Calculated properties

## CsVF3 (Pm-3m)
DFT-r2SCAN results
largest single-site spin moment (m_max): 2.463 μ_B

## magnetite (Fe3O4) (Fd-3m)
AM05 results
remark: doubtful: the run may have ended in a false, metastable or unconverged electronic or spin state
largest single-site spin moment (m_max): 3.765 μ_B
lab value: ordered moment = 4 μB (powder, for Fe, 298 K, A (tetrahedral) site, room temperature uncertain)

## MnGa2Se4 (I-42m)
DFT-HSE06 results
largest single-site spin moment (m_max): 4.531 μ_B
lab value: MnGa2Se4 (I-4): ordered moment = 4.8 μB (for Mn, neutron powder diffraction at 4.2 and 3 K)

## Fe2Ga2S5 (P-3m1), +1.2% uniaxial strain along [11-20]
DFT-HSE06 results
remark: not the ground state
largest single-site spin moment (m_max): 3.631 μ_B

## ZnCrF6 (R-3), uniaxially strained by -2.4% along [0001]
HISS results
largest single-site spin moment (m_max): 1.728 μ_B
E_strain: 1.520 meV atom⁻¹
longitudinal stress in uniaxial tension (+) or compression (−): -1.535 GPa

## VCl2 (C2/m), [010]–[001] shear strain: +4.5%
r2SCAN+D3(BJ)-ATM results
largest single-site spin moment (m_max): 2.565 μ_B
E_strain: 0.933 meV atom⁻¹
shearing stress (τ): 0.310 GPa

## PbRuTeO6 (P312), under biaxial strain of +1% in the (0001) plane
DFT (LDA) results
largest single-site spin moment (m_max): 1.359 μ_B

## Co2GeS4 (I-42m)
DFT-PBEsol results
largest single-site spin moment (m_max): 1.151 μ_B

## RbCrS2 (R3m), under biaxial strain of +1% in the (10-10) plane
rVV10+U results
largest single-site spin moment (m_max): 3.197 μ_B

## CaMgVI6 (P312), (0001)-plane biaxial strain: +2%, cell clamped out of plane
rVV10 results
largest single-site spin moment (m_max): 2.744 μ_B
E_strain: 4.860 meV atom⁻¹
average in-plane normal stress (+ tensile, − compressive): 1.043 GPa

## CoPtF6 (R-3), +1.6% biaxial strain in the (10-10) plane
TASK results
largest single-site spin moment (m_max): 2.828 μ_B

## Rb2V2Br3Cl3 (Pm)
WC results
remark: not the ground state
largest single-site spin moment (m_max): 2.495 μ_B

## Ba2CuNiO4 (C2/m), (001)-plane biaxial strain: -3%, cell clamped out of plane
LDA+U results
largest single-site spin moment (m_max): 0.573 μ_B

## Ni2Ge3O8 (C2/m)
DFT-HSE06 results
largest single-site spin moment (m_max): 1.740 μ_B

## Y3MoO6 (R-3)
DFT-HSE06 results
largest single-site spin moment (m_max): 2.010 μ_B

## FeN4 (P-1), under biaxial strain of -2% in the (001) plane
DFT-HSE06 results
largest single-site spin moment (m_max): 0.002 μ_B